Simulation summary

Q: What does DFT (r2SCAN) give for the nickel nitride Ni4N (Pm-3m, No. 221)?
A: The calculated band gap is 0.0 eV.

Task: estimate the DFT (PBEsol) result for AlNbTe2 (P-3m1).
Answer: calculated band gap 0.0 eV

Task: estimate the BLYP result for the Fe-Ir-Pt-Ni compound FeIr3PtNi3 (P-4m2, No. 115).
Answer: calculated band gap 0.0 eV

Task: estimate the PBE0 result for 2H-Si0.5Ge0.5 (uniaxial ε_[11-20] = +2.4%, ε_⊥ = 0) (remark: doubtful: the step to a band edge, which was taken from another method's bands, may not hold here).
Answer: calculated band gap 1.4 eV
Measurements on Si0.5Ge0.5 (alloy, amorphous) find an optical gap of 1.45 eV (film, hydrogenated a-Si,Ge:H, about 50 at.% Ge, glow discharge, Tauc plot).

Q: What does LDA+SOC give for half-Heusler TaFeSb (F-43m, No. 216)?
A: The calculated band gap is 0.8 eV.
Measurements on it find a band gap of 0.53 eV (room-temperature FTIR reflectance).

Q: What does GW (G0W0 from PBE) give for wurtzite ZnTe (P63mc, No. 186)?
A: The calculated band gap is 2.3 eV.
Measurements on ZnTe (P63mc) find a band gap of 2.3 eV (nanostructure, micro-photoluminescence of single nanowires at room temperature).

Q: What does HSEsol give for the lanthanum nickel oxide La2NiO4 (Fmmm, No. 69)?
A: The calculated band gap is 2.5 eV.
Measurements on La2NiO4 (phase not stated) find an optical gap of 4.0 eV.

Task: estimate the DFT (r2SCAN) result for the tin lead zirconium oxide SnPbZr2O6 (Pmm2, No. 25).
Answer: calculated band gap 2.0 eV

Q: What does WC give for cubic perovskite SrNbO3?
A: The calculated band gap is 0.0 eV.

Task: estimate the DFT (PBE) result for ordered Mg0.4Zn0.6S0.8Se0.2 (R3m, No. 160) (+4.5% uniaxial deformation along [11-20]).
Answer: calculated band gap 1.6 eV

Q: What does DFT (PBE) give for SnPtS4 (C2/m)?
A: The calculated band gap is 0.6 eV.

Q: What does DFT (PBEsol) give for the Sc-V-Ni-Au compound Sc2V2NiAu (P4/mmm, No. 123)?
A: The calculated band gap is 0.0 eV.